{"compound": "AcGaH", "space_group": "Cmcm", "method": "r²SCAN", "cell volume per atom [A^3/atom]": 21.6}
{"compound": "3C-silicon carbide", "space_group": "F-43m, #216", "experiment": "volume = 10.35 Å³/atom (diffraction)", "method": "HSE", "cell volume per atom [A^3/atom]": 10.3}
{"compound": "AsTeI", "space_group": "R3m, #160", "method": "HSE06+D3", "cell volume per atom [A^3/atom]": 29.9}
{"compound": "CsNi2S2", "space_group": "I4/mmm, #139", "method": "r²SCAN", "cell volume per atom [A^3/atom]": 20.7}